Formula & Space group & Case & Theory & Remark & Highest Γ-point phonon frequency [cm^-1] & observed \\
\hline
AuIn5S4Se4 & P-42m & - & r2SCAN & without LO-TO splitting & 319 & - \\
Ag1 Ga1 S1 Te1 & Cc, monoclinic & - & HSE06 & without LO-TO splitting & 331 & - \\
In2 Pb1 Sn1 & I-4m2, tetragonal & uniaxial [010] strain of +2%, laterally clamped & r2SCAN & without LO-TO splitting & 92 & - \\
BiSeBr (bismuth selenobromide) & P21/m, monoclinic & in the BiTeBr lattice & PET-MAD-S 1.6+D3(BJ) (machine-learned potential) & without LO-TO splitting & 173 & BiSeBr (Pnma): highest zone-centre phonon = 180 cm⁻¹ (film, Raman) \\
Hf2ZrC2 & R-3m & - & PBEsol & without LO-TO splitting & 582 & - \\
SiS2 (silicon disulfide) & Pna21, orthorhombic & biaxially strained by +0.75% in the (001) plane & HSE06 & without LO-TO splitting & 581 & unstrained SiS2 (bulk chain structure of edge-sharing tetrahedra, Ibam): highest zone-centre phonon = 630 cm⁻¹ (Raman) \\
CrNiP & P-62m & - & SevenNet-0 (machine-learned potential) & without LO-TO splitting & 359 & - \\
MgTe (magnesium telluride) & R-3m, rhombohedral & ε_[11-20] = +1%, uniaxial & r2SCAN+D3(BJ) & without LO-TO splitting & 259 & - \\
Na1 Pt2 Se3 & R-3m, rhombohedral & - & r2SCAN & without LO-TO splitting & 225 & - \\
InAsS3 & C2/m & - & r2SCAN+D3(BJ) & without LO-TO splitting & 353 & - \\
Ca1 S2 Y1 & P4/mmm, tetragonal & - & LDA & without LO-TO splitting & 319 & - \\
Bi2 Eu1 Li3 S6 & C2/m, monoclinic & - & MACE-MPA-0 (machine-learned potential) & without LO-TO splitting & 264 & - \\
Ag1 Br6 Ge1 Tl1 & P312, trigonal & - & PBEsol & without LO-TO splitting & 202 & - \\
LaY3Pd4O10 & Pm & - & r2SCAN & without LO-TO splitting & 611 & - \\
Zr3Sc2Zn & P4/mmm & - & PBEsol & without LO-TO splitting & 190 & - \\
HP-bismuth(III) oxide & - & - & PBEsol & without LO-TO splitting & 539 & - \\
vanadium aluminum carbide MAX phase & P63/mmc, hexagonal & ε_[1-100] = +1.5%, uniaxial & HSE06 & without LO-TO splitting & 716 & - \\
B19 WIr & - & biaxially strained by +1.6% in the (001) plane & PBEsol & without LO-TO splitting & 187 & - \\
BaSi2 & P4332 & +1% uniaxial strain along [001] & SevenNet-l3i5 (machine-learned potential) & without LO-TO splitting & 234 & BaSi2 (orthorhombic, Pnma): highest zone-centre phonon = 486 cm⁻¹ (film, Raman microscopy) \\
Ta3Pt4Cu & Pmmm & - & HSE06 & without LO-TO splitting & 191 & - \\
Ca4 Cs2 K1 Rb1 Sb4 & I4mm, tetragonal & ε_[100] = -1.5%, uniaxial & r2SCAN & without LO-TO splitting & 229 & - \\
Ag1 Cu3 Y2 & P4mm, tetragonal & - & PBEsol & without LO-TO splitting & 202 & - \\
Ba1 Ga2 Se2 Te2 & Cccm, orthorhombic & - & HSE06 & without LO-TO splitting & 267 & - \\
Lu3 Mg1 O1 & Pm-3m, cubic & biaxially strained by +3% in the (111) plane & HSE06 & without LO-TO splitting & 310 & - \\